Relaxed structures from a DFT study of interstitial W in Bi2Te3 (R-3m)

They can include metastable forms and reference structures, such as a clean host or a free molecule. Learned potentials proposed many of the starting structures, and made any amorphous part.

A periodic cell (Bi20Te30W, net moment 2 μB), relaxed in HSE06:
51
Lattice="-10.9873 3.8061 0 -2.1975 6.3435 -10.4599 -2.1975 -8.8809 -10.4599" pbc="T T T"
Bi -13.2 0.025 -18.858
Bi -8.804 0.013 -18.829
Te -6.592 -1.303 -17.203
Te -11.046 -1.17 -17.093
Te -13.203 2.479 -17.068
Te -8.77 2.479 -17.027
Te -8.721 -2.649 -14.726
Te -13.235 -2.438 -14.354
Te -4.299 -2.48 -14.286
Te -11.028 1.336 -14.323
Te -6.562 1.317 -14.235
Te -13.218 5.08 -14.192
Te -8.809 5.094 -14.237
Bi -6.359 -3.996 -12.639
Bi -11.248 -3.908 -12.626
Bi -13.135 0.003 -12.541
Bi -4.468 -0.033 -12.495
Bi -8.864 0.245 -12.499
Bi -11.036 3.813 -12.503
Bi -6.605 3.834 -12.497
Bi -13.211 7.591 -12.502
W -8.755 -2.571 -12.178
Te -8.79 -4.957 -10.543
Te -10.83 -1.345 -10.503
Te -6.75 -1.343 -10.515
Te -11.002 6.364 -10.483
Te -6.64 6.396 -10.485
Te -4.314 -5.132 -10.389
Te -2.207 -1.312 -10.447
Te -4.457 2.485 -10.444
Te -2.34 6.292 -10.43
Te -8.808 2.706 -10.311
Bi -4.43 5.046 -8.462
Bi -2.181 -6.373 -8.444
Bi -4.408 -2.599 -8.377
Bi -6.667 1.247 -8.353
Bi -2.228 1.238 -8.438
Bi -10.977 1.271 -8.379
Bi -8.794 5.07 -8.385
Bi -8.774 -2.553 -8.218
Te -2.231 -3.85 -6.711
Te -4.43 -0.039 -6.683
Te -6.654 3.723 -6.65
Te -11.03 3.756 -6.689
Te -2.245 3.768 -6.749
Te -8.846 -0.047 -6.571
Te -8.849 2.462 -3.885
Te -4.42 2.474 -3.946
Te -2.211 -1.255 -3.797
Bi -2.247 1.244 -2.133
Bi -6.639 1.281 -2.123

A periodic cell (Bi20Te30W), relaxed in HSE06:
51
Lattice="-10.9873 3.8061 0 -2.1975 6.3435 -10.4599 -2.1975 -8.8809 -10.4599" pbc="T T T"
Bi -13.219 0.026 -18.851
Bi -8.795 0.035 -18.867
Te -6.565 -1.25 -17.239
Te -11.023 -1.151 -17.109
Te -13.189 2.444 -17.054
Te -8.765 2.503 -17.061
Te -8.753 -2.555 -14.76
Te -13.233 -2.441 -14.36
Te -4.352 -2.499 -14.268
Te -10.987 1.342 -14.279
Te -6.533 1.329 -14.236
Te -13.227 5.067 -14.195
Te -8.799 5.089 -14.239
Bi -11.253 -3.945 -12.578
Bi -13.133 -0.011 -12.567
Bi -6.397 -4.001 -12.512
Bi -4.465 -0.057 -12.501
Bi -8.786 0.279 -12.458
Bi -11.036 3.817 -12.507
Bi -6.596 3.845 -12.488
Bi -13.205 7.572 -12.493
W -8.822 -2.549 -12.314
Te -8.811 -4.944 -10.571
Te -10.813 -1.36 -10.58
Te -6.772 -1.377 -10.564
Te -2.207 -1.304 -10.45
Te -10.999 6.366 -10.469
Te -6.635 6.396 -10.472
Te -4.229 -5.166 -10.358
Te -4.475 2.481 -10.424
Te -2.372 6.239 -10.364
Te -8.812 2.739 -10.288
Bi -2.155 -6.373 -8.456
Bi -4.424 5.047 -8.458
Bi -4.394 -2.589 -8.407
Bi -6.67 1.249 -8.356
Bi -2.233 1.245 -8.442
Bi -10.981 1.289 -8.388
Bi -8.791 5.079 -8.382
Bi -8.801 -2.576 -8.202
Te -2.235 -3.839 -6.735
Te -4.435 -0.049 -6.696
Te -11.038 3.749 -6.689
Te -2.245 3.775 -6.732
Te -8.869 -0.054 -6.588
Te -6.696 3.684 -6.648
Te -8.854 2.43 -3.861
Te -4.41 2.479 -3.905
Te -2.205 -1.253 -3.782
Bi -6.632 1.267 -2.121
Bi -2.234 1.264 -2.133

A periodic cell (Bi20Te30W, charge -1, net moment 3 μB), relaxed in HSE06:
51
Lattice="-10.9873 3.8061 0 -2.1975 6.3435 -10.4599 -2.1975 -8.8809 -10.4599" pbc="T T T"
Bi -13.177 -0.012 -18.877
Bi -8.765 -0.024 -18.864
Te -13.224 2.524 -17.193
Te -10.981 -1.276 -17.136
Te -6.61 -1.316 -17.143
Te -8.791 2.536 -17.047
Te -6.564 1.54 -14.275
Te -8.586 4.968 -14.349
Te -13.183 -2.554 -14.246
Te -8.777 -2.461 -14.232
Te -4.388 -2.485 -14.226
Te -11.005 1.322 -14.244
Te -13.14 5.103 -14.221
Bi -13.204 -0.01 -12.563
Bi -10.994 -3.793 -12.51
Bi -6.597 -3.778 -12.499
Bi -8.812 0.047 -12.52
Bi -4.364 0.043 -12.501
Bi -10.993 3.802 -12.499
Bi -13.188 7.607 -12.538
Bi -6.536 3.908 -12.364
Te -4.41 -5.207 -10.575
Te -2.207 -8.871 -10.453
Te -8.79 -5.111 -10.48
Te -10.963 -1.275 -10.481
Te -6.591 -1.225 -10.451
Te -13.168 2.553 -10.517
Te -11.009 6.355 -10.456
Te -8.784 2.54 -10.417
Te -4.359 2.509 -10.425
Te -6.594 6.389 -10.38
Bi -2.227 -6.41 -8.465
Bi -8.786 -2.539 -8.455
Bi -4.339 -2.673 -8.438
Bi -6.584 1.211 -8.398
Bi -10.982 1.273 -8.379
Bi -4.408 5.042 -8.38
Bi -8.805 5.075 -8.365
Bi -2.189 1.242 -8.343
Te -8.815 -0.068 -6.685
Te -6.614 3.757 -6.673
Te -2.2 3.767 -6.681
Te -2.198 -3.871 -6.587
Te -11.007 3.732 -6.637
Te -4.439 0.184 -6.421
W -4.389 -2.453 -5.616
Te -2.317 -1.36 -3.995
Te -4.388 2.608 -3.761
Te -8.745 2.538 -3.749
Bi -6.568 1.269 -2.078
Bi -2.238 1.278 -2.062

A periodic cell (Bi20Te30W, charge +1, net moment 3 μB), relaxed in HSE06:
51
Lattice="-10.9873 3.8061 0 -2.1975 6.3435 -10.4599 -2.1975 -8.8809 -10.4599" pbc="T T T"
Te -4.411 -2.526 -20.9
Bi -8.773 -0.064 -18.858
Bi -13.174 -0.024 -18.882
Te -13.219 2.498 -17.195
Te -10.99 -1.292 -17.127
Te -6.621 -1.34 -17.138
Te -8.815 2.526 -17.073
Te -13.18 -2.52 -14.265
Te -8.781 -2.466 -14.257
Te -10.988 1.306 -14.256
Te -6.57 1.478 -14.256
Te -8.598 5.033 -14.262
Te -4.376 -2.466 -14.246
Te -13.138 5.081 -14.238
Bi -13.205 -0.004 -12.583
Bi -13.164 7.533 -12.551
Bi -10.996 -3.777 -12.526
Bi -6.596 -3.758 -12.54
Bi -8.816 0.016 -12.522
Bi -4.368 0.022 -12.481
Bi -10.988 3.753 -12.511
Bi -6.538 3.87 -12.368
Te -4.408 -5.166 -10.561
Te -8.774 -5.106 -10.502
Te -10.969 -1.273 -10.466
Te -6.581 -1.245 -10.456
Te -13.159 2.546 -10.522
Te -11.008 6.346 -10.488
Te -8.79 2.524 -10.409
Te -4.356 2.511 -10.42
Te -6.594 6.382 -10.396
Bi -2.244 -6.473 -8.487
Bi -4.357 -2.651 -8.391
Bi -8.823 -2.477 -8.432
Bi -6.609 1.23 -8.426
Bi -11.015 1.283 -8.377
Bi -2.151 1.26 -8.373
Bi -4.4 5.021 -8.381
Bi -8.785 5.057 -8.351
Te -8.819 -0.052 -6.677
Te -6.617 3.738 -6.672
Te -2.194 3.759 -6.676
Te -2.188 -3.89 -6.565
Te -11.002 3.739 -6.643
Te -4.426 0.151 -6.497
W -4.388 -2.424 -5.532
Te -2.286 -1.316 -3.924
Te -8.765 2.568 -3.765
Te -4.374 2.634 -3.8
Bi -6.548 1.385 -2.038
Bi -2.247 1.351 -2.049

A periodic cell (Bi20Te30W, charge +1, net moment 1 μB), relaxed in HSE06:
51
Lattice="-10.9873 3.8061 0 -2.1975 6.3435 -10.4599 -2.1975 -8.8809 -10.4599" pbc="T T T"
Bi -8.76 -0.052 -18.881
Bi -13.173 -0.026 -18.911
Te -6.603 -1.332 -17.151
Te -13.208 2.492 -17.199
Te -10.997 -1.285 -17.145
Te -8.782 2.521 -17.055
Te -13.178 -2.526 -14.273
Te -8.775 -2.46 -14.253
Te -8.573 4.996 -14.278
Te -4.381 -2.476 -14.249
Te -11.009 1.301 -14.247
Te -6.567 1.526 -14.224
Te -13.123 5.062 -14.249
Bi -13.216 -0.01 -12.579
Bi -13.17 7.532 -12.574
Bi -10.996 -3.785 -12.522
Bi -6.593 -3.734 -12.516
Bi -8.836 0.028 -12.503
Bi -4.338 0.03 -12.483
Bi -10.982 3.748 -12.493
Bi -6.537 3.882 -12.323
Te -4.413 -5.196 -10.578
Te -8.769 -5.117 -10.527
Te -10.958 -1.277 -10.481
Te -6.583 -1.214 -10.451
Te -13.16 2.565 -10.537
Te -11.041 6.359 -10.513
Te -8.797 2.528 -10.403
Te -4.361 2.497 -10.417
Te -6.594 6.409 -10.387
Bi -2.243 -6.462 -8.489
Bi -4.351 -2.672 -8.37
Bi -8.796 -2.482 -8.402
Bi -6.58 1.2 -8.41
Bi -10.997 1.287 -8.363
Bi -2.193 1.257 -8.356
Bi -4.402 5.027 -8.385
Bi -8.779 5.056 -8.361
Te -8.816 -0.047 -6.668
Te -6.624 3.761 -6.682
Te -2.189 3.774 -6.676
Te -2.215 -3.912 -6.595
Te -11.015 3.744 -6.648
Te -4.44 0.173 -6.4
W -4.393 -2.46 -5.574
Te -2.326 -1.358 -3.929
Te -8.765 2.565 -3.786
Te -4.373 2.679 -3.774
Bi -6.553 1.368 -2.06
Bi -2.245 1.337 -2.047
Te -0.023 0.009 -0.012

A periodic cell (Bi20Te30W, charge +6), relaxed in DD-RSH-CAM with forces of up to 0.14 eV/Å left:
51
Lattice="-10.9873 3.8061 0 -2.1975 6.3435 -10.4599 -2.1975 -8.8809 -10.4599" pbc="T T T"
Te -4.398 -2.53 -20.896
Bi -8.814 -0.297 -18.934
Bi -13.184 0.02 -18.771
Te -11.015 -1.317 -17.052
Te -6.628 -1.33 -17.066
Te -13.197 2.543 -17.086
Te -8.867 2.582 -16.94
Te -13.183 -2.512 -14.315
Te -8.783 -2.455 -14.281
Te -4.398 -2.495 -14.335
Te -6.582 1.318 -14.295
Te -11.006 1.308 -14.243
Te -13.165 5.145 -14.205
Te -8.797 5.122 -13.844
Bi -6.597 -3.69 -12.553
Bi -13.28 -0.046 -12.621
Bi -4.504 -0.01 -12.633
Bi -11.015 -3.72 -12.533
Bi -8.821 0.003 -12.518
Bi -11.231 3.695 -12.474
Bi -6.352 3.645 -12.43
Bi -13.082 7.706 -12.446
Te -4.408 -5.12 -10.451
Te -11.003 -1.266 -10.452
Te -6.566 -1.286 -10.486
Te -8.811 -5.001 -10.388
Te -2.243 -1.327 -10.356
Te -4.366 2.49 -10.391
Te -8.751 2.571 -10.404
Te -10.967 6.365 -10.384
Te -6.619 6.359 -10.397
Bi -4.416 -2.764 -8.612
Bi -8.993 -2.555 -8.565
Bi -11.176 1.376 -8.488
Bi -6.617 1.455 -8.526
Bi -1.927 1.462 -8.409
Bi -2.235 -6.381 -8.329
Bi -8.762 5.046 -8.292
Bi -4.34 5.077 -8.334
Te -2.237 -3.834 -6.678
Te -11.006 3.762 -6.615
Te -6.59 3.767 -6.601
Te -2.187 3.802 -6.566
Te -4.441 -0.096 -6.395
Te -8.821 -0.054 -6.323
W -6.626 -1.275 -5.928
Te -2.145 -1.277 -3.791
Te -8.749 2.62 -3.808
Te -4.351 2.584 -3.826
Bi -2.163 1.21 -2.11
Bi -6.521 1.609 -2.029

A periodic cell (Bi20Te30W, charge +5, net moment 1 μB), relaxed in DD-RSH-CAM with forces of up to 0.11 eV/Å left:
51
Lattice="-10.9873 3.8061 0 -2.1975 6.3435 -10.4599 -2.1975 -8.8809 -10.4599" pbc="T T T"
Te -4.402 -2.552 -20.882
Bi -13.132 -0.048 -18.872
Bi -8.717 -0.014 -18.713
Te -13.188 2.506 -17.179
Te -10.959 -1.288 -17.059
Te -6.571 -1.327 -17.044
Te -11.005 1.275 -14.388
Te -13.157 -2.531 -14.341
Te -8.798 -2.495 -14.333
Te -4.371 -2.447 -14.332
Te -13.096 5.069 -14.318
Te -6.599 1.416 -14.191
Te -8.529 5.025 -14.23
Bi -13.266 -0.02 -12.67
Bi -10.916 3.715 -12.674
Bi -6.589 -3.748 -12.612
Bi -8.958 -0.065 -12.574
Bi -10.991 -3.795 -12.525
Bi -4.265 -0.004 -12.489
Bi -13.062 7.459 -12.518
Bi -6.481 3.949 -12.161
Te -4.412 -5.168 -10.596
Te -6.615 -1.209 -10.576
Te -13.154 2.559 -10.554
Te -8.738 -5.099 -10.498
Te -10.962 6.304 -10.461
Te -10.991 -1.26 -10.447
Te -8.78 2.52 -10.363
Te -4.328 2.524 -10.351
Te -6.526 6.414 -10.355
Bi -4.418 -2.547 -8.785
Bi -2.241 -6.587 -8.507
Bi -8.912 -2.397 -8.48
Bi -6.633 1.242 -8.437
Bi -2.024 1.287 -8.344
Bi -10.88 1.395 -8.342
Bi -4.362 4.971 -8.284
Bi -8.687 5.065 -8.28
Te -2.349 -3.706 -6.742
Te -4.382 -0.273 -6.731
Te -6.602 -3.744 -6.586
Te -8.817 -0.021 -6.64
Te -6.583 3.694 -6.591
Te -2.145 3.736 -6.587
Te -10.919 3.78 -6.559
W -4.405 -2.74 -5.296
Te -4.353 2.61 -3.861
Te -2.263 -1.405 -3.81
Te -8.742 2.546 -3.762
Bi -2.213 1.314 -2.146
Bi -6.497 1.464 -1.97

A periodic cell (Bi20Te30W, charge +4, net moment 2 μB), relaxed in DD-RSH-CAM:
51
Lattice="-10.9873 3.8061 0 -2.1975 6.3435 -10.4599 -2.1975 -8.8809 -10.4599" pbc="T T T"
Bi -13.17 -0.032 -18.875
Bi -8.769 -0.049 -18.784
Te -13.228 2.507 -17.177
Te -11.003 -1.289 -17.069
Te -6.623 -1.347 -17.07
Te -11.039 1.283 -14.371
Te -13.194 -2.542 -14.324
Te -8.826 -2.489 -14.328
Te -4.408 -2.453 -14.336
Te -13.134 5.083 -14.294
Te -6.611 1.472 -14.192
Te -8.625 5.017 -14.182
Bi -13.281 -0.005 -12.658
Bi -6.622 -3.742 -12.619
Bi -8.957 -0.035 -12.578
Bi -11.02 3.692 -12.607
Bi -11.024 -3.793 -12.517
Bi -4.322 0.013 -12.498
Bi -13.075 7.468 -12.464
Bi -6.533 3.865 -12.185
Te -4.446 -5.157 -10.579
Te -6.646 -1.241 -10.575
Te -13.177 2.542 -10.566
Te -8.773 -5.088 -10.494
Te -11.013 -1.252 -10.464
Te -10.983 6.308 -10.471
Te -8.827 2.511 -10.374
Te -4.367 2.48 -10.36
Te -2.238 6.342 -10.436
Te -6.564 6.404 -10.352
Bi -4.482 -2.649 -8.757
Bi -2.292 -6.533 -8.489
Bi -8.916 -2.418 -8.458
Bi -6.699 1.234 -8.437
Bi -2.047 1.286 -8.359
Bi -10.995 1.353 -8.319
Bi -4.39 4.991 -8.317
Bi -8.715 5.056 -8.275
Te -2.394 -3.764 -6.736
Te -6.558 -3.728 -6.66
Te -4.4 -0.209 -6.75
Te -8.873 -0.025 -6.635
Te -6.605 3.698 -6.598
Te -2.181 3.736 -6.607
Te -10.958 3.771 -6.564
W -4.414 -2.52 -5.24
Te -4.391 2.588 -3.869
Te -2.248 -1.367 -3.816
Te -8.77 2.545 -3.751
Bi -2.248 1.274 -2.167
Bi -6.52 1.437 -1.982

A periodic cell (Bi20Te30W, charge +3, net moment 3 μB), relaxed in DD-RSH-CAM:
51
Lattice="-10.9873 3.8061 0 -2.1975 6.3435 -10.4599 -2.1975 -8.8809 -10.4599" pbc="T T T"
Bi -13.176 -0.038 -18.871
Bi -8.769 -0.071 -18.834
Te -13.225 2.492 -17.164
Te -6.628 -1.363 -17.097
Te -11.004 -1.302 -17.083
Te -13.193 -2.527 -14.312
Te -8.817 -2.484 -14.309
Te -4.391 -2.458 -14.311
Te -11.012 1.294 -14.342
Te -13.136 5.082 -14.295
Te -6.594 1.394 -14.194
Te -8.665 5.053 -14.227
Bi -6.61 -3.75 -12.597
Bi -13.254 -0.002 -12.636
Bi -8.926 -0.026 -12.553
Bi -10.996 3.724 -12.591
Bi -11.021 -3.79 -12.523
Bi -4.321 0.017 -12.484
Bi -13.11 7.492 -12.499
Bi -6.571 3.823 -12.276
Te -4.426 -5.147 -10.555
Te -8.777 -5.091 -10.495
Te -11.004 -1.273 -10.454
Te -6.636 -1.24 -10.538
Te -13.166 2.539 -10.546
Te -10.996 6.326 -10.481
Te -8.834 2.513 -10.389
Te -4.376 2.486 -10.395
Te -2.235 6.338 -10.44
Te -6.585 6.395 -10.378
Bi -4.442 -2.579 -8.657
Bi -2.28 -6.52 -8.479
Bi -8.89 -2.44 -8.434
Bi -6.691 1.231 -8.449
Bi -2.087 1.271 -8.381
Bi -11.004 1.328 -8.342
Bi -4.402 4.995 -8.338
Bi -8.745 5.053 -8.3
Te -6.561 -3.763 -6.653
Te -2.345 -3.805 -6.706
Te -4.422 -0.145 -6.738
Te -8.863 -0.03 -6.637
Te -6.621 3.707 -6.62
Te -2.194 3.732 -6.626
Te -10.987 3.76 -6.592
W -4.408 -2.548 -5.238
Te -2.255 -1.333 -3.82
Te -8.775 2.56 -3.769
Te -4.385 2.608 -3.84
Bi -2.244 1.316 -2.103
Bi -6.535 1.424 -1.996

A periodic cell (Bi20Te30W, charge +2, net moment 2 μB), relaxed in DD-RSH-CAM:
51
Lattice="-10.9873 3.8061 0 -2.1975 6.3435 -10.4599 -2.1975 -8.8809 -10.4599" pbc="T T T"
Bi -13.17 -0.017 -18.837
Bi -8.8 -0.029 -18.793
Te -11.039 -1.341 -17.079
Te -6.653 -1.341 -17.112
Te -13.214 2.484 -17.114
Te -13.301 -2.602 -14.404
Te -8.803 -2.506 -14.277
Te -4.406 -2.422 -14.307
Te -11.017 1.288 -14.327
Te -6.616 1.348 -14.309
Te -8.828 5.096 -14.287
Te -13.196 5.159 -14.304
Bi -10.976 -3.913 -12.583
Bi -8.839 0.026 -12.556
Bi -4.43 0.056 -12.588
Bi -11.051 3.793 -12.623
Bi -6.579 -3.674 -12.518
Bi -13.262 0.075 -12.538
Bi -6.678 3.801 -12.525
Bi -13.154 7.627 -12.498
Te -2.251 -1.379 -10.586
Te -8.854 -5.073 -10.52
Te -11.048 -1.258 -10.475
Te -6.613 -1.297 -10.535
Te -8.806 2.527 -10.494
Te -4.408 2.555 -10.461
Te -10.998 6.346 -10.531
Te -4.428 -5.032 -10.407
Te -6.622 6.328 -10.407
Te -2.194 6.306 -10.416
Bi -11.071 1.109 -8.508
Bi -2.238 -6.413 -8.37
Bi -8.814 -2.575 -8.438
Bi -4.41 -2.613 -8.429
Bi -2.178 1.113 -8.42
Bi -6.653 1.333 -8.422
Bi -4.443 5.012 -8.439
Bi -8.822 5.1 -8.368
Te -2.254 -3.882 -6.68
Te -6.643 -3.837 -6.66
Te -8.853 -0.058 -6.73
Te -6.654 3.754 -6.652
Te -4.472 -0.033 -6.585
Te -11.021 3.703 -6.579
Te -2.256 3.92 -6.484
W -2.225 1.336 -5.539
Te -2.2 -1.088 -3.812
Te -8.759 2.52 -3.833
Te -4.232 2.487 -3.808
Bi -6.619 1.199 -2.067
Bi -2.165 1.301 -1.912

A periodic cell (Bi20Te30W, charge -1, net moment 1 μB), relaxed in DD-RSH-CAM:
51
Lattice="-10.9873 3.8061 0 -2.1975 6.3435 -10.4599 -2.1975 -8.8809 -10.4599" pbc="T T T"
Te -15.365 1.288 -20.89
Bi -13.182 -0.086 -18.858
Bi -8.751 0.077 -18.879
Te -6.587 -1.306 -17.163
Te -13.222 2.503 -17.2
Te -10.962 -1.284 -17.106
Te -4.429 -2.476 -14.384
Te -10.976 1.346 -14.375
Te -13.175 -2.487 -14.304
Te -8.772 -2.504 -14.34
Te -6.69 1.361 -14.327
Te -13.161 5.12 -14.348
Bi -6.599 -3.784 -12.558
Bi -8.823 -0.034 -12.59
Bi -4.461 0.013 -12.619
Bi -13.197 0.091 -12.646
Bi -10.974 3.812 -12.6
Bi -13.137 7.54 -12.582
Bi -10.963 -3.733 -12.51
Bi -6.676 3.729 -12.414
Te -2.312 -1.248 -10.685
Te -11.023 -1.3 -10.6
Te -6.611 -1.239 -10.553
Te -8.783 -5.064 -10.479
Te -4.386 -4.986 -10.511
Te -4.442 2.536 -10.545
Te -8.881 2.485 -10.421
Te -10.982 6.279 -10.421
Te -6.56 6.312 -10.4
Bi -2.197 -6.464 -8.562
Bi -6.72 1.224 -8.538
Bi -8.786 -2.508 -8.439
Bi -11.331 1.283 -8.37
Bi -4.369 4.974 -8.353
Bi -4.067 -2.365 -8.256
Bi -2.282 0.997 -8.326
Bi -8.765 5.084 -8.316
Te -8.908 0.02 -6.75
Te -6.59 -3.776 -6.711
Te -6.58 3.681 -6.668
Te -2.165 3.675 -6.655
W -1.932 -1.199 -6.419
Te -4.434 0.106 -6.394
Te -2.198 -3.968 -6.326
Te -10.736 3.917 -6.029
Te -6.583 -1.216 -3.81
Te -4.363 2.576 -3.775
Te -2.256 -1.217 -3.706
Te -8.696 2.484 -3.749
Bi -6.573 1.22 -1.99
Bi -2.186 1.422 -1.971

A periodic cell (Bi20Te30W, charge -2, net moment 2 μB), relaxed in DD-RSH-CAM:
51
Lattice="-10.9873 3.8061 0 -2.1975 6.3435 -10.4599 -2.1975 -8.8809 -10.4599" pbc="T T T"
Bi -13.2 -0.084 -18.861
Bi -8.752 0.073 -18.879
Te -6.585 -1.303 -17.153
Te -13.213 2.517 -17.201
Te -10.967 -1.273 -17.123
Te -4.425 -2.481 -14.383
Te -10.984 1.347 -14.37
Te -13.167 -2.507 -14.308
Te -8.78 -2.512 -14.325
Te -6.697 1.356 -14.325
Te -13.147 5.13 -14.326
Bi -13.198 0.058 -12.656
Bi -6.596 -3.785 -12.558
Bi -8.82 -0.028 -12.582
Bi -4.451 0.016 -12.616
Bi -10.971 3.804 -12.592
Bi -13.137 7.567 -12.563
Bi -10.979 -3.731 -12.49
Bi -6.663 3.735 -12.399
Te -2.313 -1.242 -10.68
Te -11.025 -1.28 -10.584
Te -6.633 -1.225 -10.581
Te -8.773 -5.061 -10.479
Te -4.38 -4.989 -10.514
Te -4.426 2.532 -10.55
Te -13.165 -5.051 -10.429
Te -8.87 2.511 -10.442
Te -10.975 6.298 -10.438
Te -6.548 6.308 -10.396
Bi -2.19 -6.397 -8.508
Bi -6.715 1.239 -8.534
Bi -8.78 -2.497 -8.431
Bi -11.318 1.307 -8.352
Bi -4.362 4.993 -8.354
Bi -4.115 -2.33 -8.276
Bi -2.247 0.951 -8.295
Bi -8.812 5.079 -8.33
Te -6.594 -3.788 -6.71
Te -8.888 0.019 -6.741
Te -6.598 3.697 -6.689
Te -2.156 3.687 -6.65
W -2.006 -1.272 -6.439
Te -4.488 0.09 -6.442
Te -2.179 -4.019 -6.291
Te -10.69 3.847 -6.14
Te -6.583 -1.225 -3.808
Te -4.354 2.572 -3.767
Te -2.244 -1.21 -3.716
Te -8.679 2.495 -3.745
Bi -6.585 1.221 -1.987
Bi -2.182 1.41 -1.955

A periodic cell (Bi20Te30W, charge -4), relaxed in DD-RSH-CAM:
51
Lattice="-10.9873 3.8061 0 -2.1975 6.3435 -10.4599 -2.1975 -8.8809 -10.4599" pbc="T T T"
Bi -13.245 -0.043 -18.865
Bi -8.723 0.111 -18.939
Te -13.222 2.608 -17.256
Te -10.981 -1.285 -17.179
Te -6.56 -1.167 -17.213
Te -10.969 1.361 -14.467
Te -13.172 -2.632 -14.448
Te -8.793 -2.497 -14.363
Te -4.456 -2.456 -14.412
Te -6.725 1.328 -14.304
Te -13.099 5.157 -14.215
Bi -13.176 0.013 -12.811
Bi -11.001 -3.817 -12.61
Bi -8.848 -0.023 -12.612
Bi -4.429 0.033 -12.594
Bi -10.896 3.805 -12.606
Bi -6.602 -3.741 -12.541
Bi -13.128 7.668 -12.418
Bi -6.694 3.71 -12.317
Te -13.17 2.442 -10.884
Te -10.997 -1.379 -10.743
Te -4.339 -4.94 -10.588
Te -6.673 -1.176 -10.624
Te -8.798 -5.055 -10.514
Te -4.44 2.559 -10.542
Te -13.173 -4.956 -10.428
Te -10.998 6.231 -10.382
Te -6.561 6.31 -10.412
Te -8.769 2.41 -10.34
Bi -2.09 -5.942 -8.467
Bi -8.747 -2.502 -8.458
Bi -3.97 -2.164 -8.499
Bi -11.618 1.081 -8.407
Bi -6.507 1.083 -8.351
Bi -2.544 0.738 -8.303
Bi -8.817 4.999 -8.348
Bi -4.323 5.101 -8.326
Te -6.521 -3.744 -6.837
Te -8.859 -0.052 -6.749
Te -6.56 3.686 -6.673
Te -2.186 3.745 -6.687
W -2.143 -1.366 -6.36
Te -10.83 3.618 -6.181
Te -2.289 -3.922 -5.872
Te -4.354 0.193 -5.948
Te -6.525 -1.194 -3.804
Te -8.696 2.4 -3.799
Te -4.386 2.611 -3.732
Te -2.23 -1.219 -3.6
Bi -6.6 1.223 -1.962
Bi -2.162 1.423 -1.972

A periodic cell (Bi20Te30W, charge -3, net moment 1 μB), relaxed in DD-RSH-CAM:
51
Lattice="-10.9873 3.8061 0 -2.1975 6.3435 -10.4599 -2.1975 -8.8809 -10.4599" pbc="T T T"
Bi -8.773 0.13 -18.895
Bi -13.226 -0.073 -18.848
Te -13.259 2.548 -17.254
Te -6.611 -1.218 -17.17
Te -10.983 -1.282 -17.134
Te -13.202 -2.569 -14.381
Te -8.834 -2.513 -14.406
Te -4.48 -2.467 -14.44
Te -11.037 1.404 -14.442
Te -6.658 1.377 -14.358
Te -13.099 5.119 -14.278
Te -8.787 5.126 -14.225
Bi -13.226 0.05 -12.75
Bi -8.864 -0.006 -12.679
Bi -4.445 0.028 -12.663
Bi -6.665 -3.708 -12.584
Bi -11.015 -3.746 -12.531
Bi -10.918 3.766 -12.514
Bi -13.101 7.504 -12.498
Bi -6.667 3.719 -12.372
Te -2.272 -1.365 -10.753
Te -6.742 -1.195 -10.727
Te -4.416 -4.931 -10.554
Te -11.062 -1.24 -10.646
Te -4.452 2.529 -10.564
Te -13.175 -5.05 -10.453
Te -8.817 -5.046 -10.495
Te -8.8 2.454 -10.462
Te -6.562 6.303 -10.383
Te -11.005 6.231 -10.349
Bi -2.245 -6.338 -8.582
Bi -8.812 -2.466 -8.477
Bi -4.209 -1.987 -8.415
Bi -11.301 1.344 -8.389
Bi -6.1 0.739 -8.329
Bi -2.425 0.881 -8.279
Bi -8.739 4.988 -8.302
Bi -4.406 5.004 -8.285
Te -6.587 -3.693 -6.8
Te -8.765 -0.01 -6.807
Te -6.552 3.681 -6.658
Te -2.194 3.699 -6.643
Te -2.11 -3.975 -6.375
W -2.095 -1.265 -6.419
Te -10.753 3.722 -6.106
Te -4.285 0.243 -5.851
Te -8.684 2.48 -3.724
Te -4.408 2.594 -3.685
Te -2.171 -1.264 -3.649
Bi -6.612 1.212 -1.917
Bi -2.196 1.448 -1.923

A periodic cell (Bi20Te30W, charge +2, net moment 4 μB), relaxed in DD-RSH-CAM:
51
Lattice="-10.9873 3.8061 0 -2.1975 6.3435 -10.4599 -2.1975 -8.8809 -10.4599" pbc="T T T"
Te -4.413 -2.526 -20.885
Bi -13.168 -0.028 -18.865
Bi -8.759 -0.046 -18.822
Te -13.222 2.502 -17.157
Te -10.98 -1.284 -17.085
Te -6.622 -1.335 -17.087
Te -13.187 -2.521 -14.301
Te -8.797 -2.476 -14.307
Te -4.38 -2.445 -14.298
Te -11.006 1.313 -14.329
Te -13.134 5.118 -14.276
Te -6.57 1.39 -14.204
Te -8.657 5.058 -14.228
Bi -6.589 -3.743 -12.588
Bi -13.219 -0.002 -12.604
Bi -8.891 -0.002 -12.557
Bi -10.982 3.739 -12.567
Bi -10.997 -3.776 -12.522
Bi -4.327 0.022 -12.484
Bi -13.095 7.532 -12.507
Bi -6.542 3.858 -12.283
Te -8.766 -5.085 -10.502
Te -4.41 -5.115 -10.544
Te -11.005 -1.253 -10.466
Te -6.636 -1.236 -10.528
Te -13.15 2.553 -10.528
Te -10.963 6.33 -10.461
Te -8.819 2.522 -10.398
Te -4.344 2.506 -10.399
Te -6.57 6.385 -10.383
Bi -4.439 -2.588 -8.643
Bi -2.267 -6.498 -8.476
Bi -8.873 -2.456 -8.42
Bi -6.653 1.248 -8.443
Bi -10.987 1.338 -8.358
Bi -2.09 1.271 -8.37
Bi -4.392 5.014 -8.339
Bi -8.749 5.079 -8.324
Te -6.547 -3.757 -6.657
Te -2.325 -3.789 -6.698
Te -4.412 -0.12 -6.722
Te -8.833 -0.04 -6.649
Te -6.602 3.716 -6.628
Te -2.183 3.747 -6.621
Te -10.962 3.764 -6.598
W -4.392 -2.537 -5.232
Te -2.236 -1.317 -3.809
Te -8.746 2.574 -3.768
Te -4.359 2.606 -3.839
Bi -2.222 1.316 -2.105
Bi -6.516 1.425 -1.991
